DFT results

r²SCAN+rVV10 predicts that 3R-copper aluminum oxide has a bulk modulus of 192 GPa. Experimentally, CuAlO2 (R-3m) has a bulk modulus of 200 GPa (high-pressure X-ray diffraction).
r²SCAN gives MnGa2 in P4/mmm a density of 6.59 g/cm³, an energy above competing phases of 20 meV/atom, a cohesive energy of 3.13 eV/atom and a states at Fermi level of 0.50 per eV per atom.
r²SCAN gives Pd2SiSm in Pnma (remark: 4f moments left out) a magnetic moment of 0.00 μB per atom.
r²SCANh gives HgTe2Tl2 in Pbam a calculated least direct gap of 1.24 eV, a density of 7.72 g/cm³ and an energy above competing phases of 42 meV/atom.